| crystal | symmetry | system | functional | remark | result | measured |
|---|---|---|---|---|---|---|
| Hg2Cs2Br2ICl3 | No. 6 | - | DFT (PBEsol) | - | volume 41 Å³ per atom | - |
| chalcopyrite BeSiP2 | - | - | DFT (PBEsol) | - | heat of formation -0.4 eV per atom | - |
| CaPtAl | P-62m | - | HSE12s | - | lowest optical phonon frequency at Γ (imaginary shown as negative) 72.07 cm-1 | - |
| Bi2OS2 | No. 36 | - | PET-OMat-S (machine-learned potential) | - | Tr(κ_L)/3 at 300 K 1.040 W/(m K); directionally averaged lattice thermal conductivity at 300 K without isotope scattering 1.041 W/(m K) | - |
| ZnMgLi2N2 | No. 160 | - | PET-OMat-S (machine-learned potential) | - | lowest optical phonon frequency at Γ (imaginary shown as negative) 193.2 cm-1 | - |
| Zn3IrTi4 | No. 123 | - | r²SCAN+SOC | - | heat of formation -0.4 eV per atom | - |
| RhCo2Y2Ge | No. 12 | - | N12-SX | - | computed bandgap energy 0.0 eV | - |
| InGaAl4P2Bi4 | No. 8 | - | DFT (PBEsol) | - | lowest optical phonon frequency at Γ (imaginary shown as negative) 35.40 cm-1 | - |
| BaKSb | No. 216 | - | PET-OMat-S+D3(BJ) (machine-learned potential) | without LO-TO splitting | ω_max(Γ) 116 cm-1 | - |
| SnMn3 | No. 221 | - | DFT (r2SCAN) | not the ground state | volumetric mass density 7.075 g/cm3; mean nearest-neighbor separation 2.865 Å; unit-cell edge length a 4.052 Å; mean distance between the tin site and the 12 closest atoms 2.865 Å | - |
| GaK4Br5 | No. 79 | - | rSCAN | - | effective mass of electrons 0.62 m₀ | - |
| AlIn2NSb2 | No. 156 | - | HSEsol | - | computed bandgap energy 0.0 eV | - |
| GaInCu2Te4 | No. 82 | under biaxial strain of +2.25% in the (110) plane, other dimensions fixed | hybrid DFT (HSE06) | - | computed minimum direct energy gap 0.967 eV; strain energy per atom 10.12 meV/atom; mean in-plane stress (negative in compression) 2.342 GPa | GaInCu2Te4 (alloy, I-42d): band gap 1.27 eV (film, optical absorption) |
| SrTe2 | No. 15 | - | AM05 | - | computed minimum direct energy gap 0.319 eV | - |
| AlAsSiSe | No. 156 | - | HSE06+D3 | without LO-TO splitting | ω_max(Γ) 504 cm-1 | - |
| Al2Sr3As4 | No. 15 | at 1.5 GPa | DFT (r2SCAN) | - | unit-cell edge length a 13.43 Å; cell length b 10.39 Å; lattice parameter c 6.765 Å; volumetric mass density 4.336 g/cm3; mean nearest-neighbor separation 2.658 Å; shortest Sr–neighbor distance in the first coordination shell 3.045 Å | Al2Sr3As4 (monoclinic, C2/c) at ambient pressure: density 4.259 g/cm³ (200 K, from X-ray cell) |
| GaAl2Lu2N5 | No. 166 | uniaxial strain ∥ [1-100]: -1.2% | DFT (r2SCAN) | - | static ε_r 38 | - |
| YCuSn | P63mc | on the lattice of ZrCuSn | hybrid DFT (HSE06) | - | computed bandgap energy 0.0 eV | - |
| Ni3Co | No. 139 | - | GAM | - | volume 11 Å³ per atom | - |
| CdZnTe2 | No. 31 | - | rev-vdW-DF2 | - | mixing energy relative to ZnTe and CdTe in the P42/mnm structure 2.508 meV/atom | - |
| InB3P2Sb2 | No. 5 | - | MACE-MPA-0 (machine-learned potential) | - | volume 18 Å³ per atom | - |
| C40 chromium disilicide | No. 180 | uniaxial strain ∥ [11-20]: +1.5% | MACE-MPA-0 (machine-learned potential) | - | strain energy per atom 2.580 meV/atom; uniaxial stress (tension positive) 4.597 GPa | - |
| MnAgCuSiTe4 | No. 82 | lattice parameters set to CuAgHgSiTe4 values | DFT (PBEsol) | - | near-Fermi-level density of states (DOS, window half-width ≈ 0.2 eV) 0.101 states/eV per atom; spin polarisation in the vicinity of the Fermi level -17.35 %; largest atomic spin magnetic moment 4.294 μB | - |
| rubidium hexafluorotantalate(V) (RbTaF6) | No. 225 | uniaxial strain ∥ [111]: +3% | DFT (PBEsol) | - | strain energy per atom 0.302 meV/atom; uniaxial stress (tension positive) 0.130 GPa | - |
| InY2CaS | No. 123 | lattice parameters set to CaLa2InS values | SevenNet-0 (machine-learned potential) | - | lowest optical phonon frequency at Γ (imaginary shown as negative) -35.32 cm-1 | - |
| Al2AuNb | No. 123 | biaxially strained by +1% in the (100) plane | DFT (r2SCAN) | - | near-Fermi-level density of states (DOS, window half-width ≈ 0.2 eV) 0.309 states/eV per atom; Fermi velocity averaged over the Fermi surface 5.132 10⁵ m/s; strain energy per atom 2.307 meV/atom; mean in-plane stress (negative in compression) 2.249 GPa | - |
| PtWTi2 | No. 225 | - | hybrid DFT (HSE06) | - | Fermi velocity averaged over the Fermi surface 4.269 10⁵ m/s; VRH shear modulus G 109.2 GPa; Young's modulus (Voigt–Reuss–Hill average) 281.5 GPa; elastic constant C11 406.3 GPa; elastic constant C12 131.0 GPa; elastic constant C44 93.44 GPa | - |
| scheelite zirconium orthogermanate | - | biaxially strained by -0.75% in the (001) plane | hybrid DFT (HSE06) | - | computed bandgap energy 5.9 eV | - |
| IrOsSrSe6 | No. 149 | - | DFT (LDA) | - | heat of formation -0.4 eV per atom | - |
| Ga2PtZr | No. 63 | - | MS0 | - | volume 17 Å³ per atom | - |
| Ga7N3Sb4 | No. 146 | - | optB88-vdW | - | near-Fermi-level density of states (DOS, window half-width ≈ 0.4 eV) 0.197 states/eV per atom | - |
| Rh2ZrHfP2 | No. 160 | - | DFT (LDA) | - | heat of formation -1.1 eV per atom | - |